Simulation summary

| Compound | Space group | System | Theory | Remark | Result | measured |
|---|---|---|---|---|---|---|
| triclinic F8SeTi | No. 2 | - | r2SCAN+rVV10 | - | volume 14.0 Å³ per atom | - |
| monoclinic HfO6SnZr | No. 14 | - | r2SCAN+rVV10 | - | formation energy -3.17 eV per atom | - |
| triclinic Se3W | No. 1 | - | r2SCAN+rVV10 | - | magnetic moment 0.00 μB per atom | - |
| tetragonal GaIr2Mn | No. 123 | - | r²SCAN | - | shear modulus 105 GPa; Young's modulus 275 GPa | - |
| Cr4GaC2As | P63/mmc | (0001) surface | r²SCAN | - | surface energy 1.07 J/m² | - |
| triclinic Mn9Ni3O16 | No. 1 | - | r2SCAN+U | - | formation energy -1.86 eV per atom | - |
| monoclinic La2O6TbTi | No. 14 | - | r2SCAN+U | 4f moments left out | largest atomic moment 0.66 μB; magnetisation 0.00 T; lead of parallel spins over the best other order -7 meV per magnetic atom | - |
| orthorhombic Ag2S3SnZn | No. 40 | - | r2SCAN+rVV10 | - | magnetic moment 0.00 μB per atom | - |
| rhombohedral Dy2O3 | No. 167 | - | r²SCAN | - | volume 14.5 Å³ per atom | Dy2O3 (Ia-3): volume = 15.01 Å³/atom (diffraction) |
| monoclinic MgO2V | No. 12 | - | r2SCANh | - | formation energy -2.72 eV per atom | - |
| monoclinic La2MnO6Sr | No. 11 | - | HSE06 | - | calculated band gap 2.58 eV | - |
| Mn2HgCd | P4/mmm | - | r²SCAN | - | magnetic moment 0.00 μB per atom | - |
| orthorhombic Pa2Se3 | No. 62 | (301) facet | r²SCAN | - | work function 3.78 eV | - |
| orthorhombic BaBiFS2 | No. 39 | - | r2SCAN+rVV10 | - | magnetic moment 0.00 μB per atom | - |
| Mn2Co4SiAs | P4/mmm | - | r²SCAN | - | bulk modulus 219 GPa | - |
| hexagonal As4Ba3Ni3 | No. 189 | - | r²SCAN | - | volume 26.1 Å³ per atom | - |
| AcBiOTeS | P4/nmm | - | HSE06 | - | calculated band gap 0.88 eV | - |
| orthorhombic F4Mo | No. 43 | - | r2SCAN+U+rVV10 | - | calculated least direct gap 2.12 eV | - |
| Mg3In4Te9 | C2 | (20-1) surface | r2SCAN+rVV10 | - | surface energy 0.46 J/m² | - |
| orthorhombic LaO2Zn | No. 38 | - | r²SCAN | - | magnetic moment 0.00 μB per atom | - |
| monoclinic AuHfInO5 | No. 12 | - | r²SCAN | - | calculated band gap 2.05 eV | - |
| orthorhombic Si6Sr | No. 63 | (110) facet | r²SCAN | - | surface energy 0.66 J/m² | - |
| monoclinic O5Sn3V | No. 14 | - | r2SCAN+U+rVV10 | - | density 5.81 g/cm³; energy above competing phases 36 meV/atom | - |
| trigonal AlF | No. 147 | - | r²SCAN | - | density 3.03 g/cm³; energy above competing phases 188 meV/atom; cohesive energy 4.63 eV/atom; states at Fermi level 0.22 per eV per atom | - |